First-principles data

## Fe2UO6 (P-31m)
r2SCAN+U results
average volume per atom: 11.6 Å³ per atom

## YAuSi (P63/mmc)
r2SCAN results
average volume per atom: 20.7 Å³ per atom
measured: YAuSi (P63mc): volume 20.03 Å³/atom (diffraction)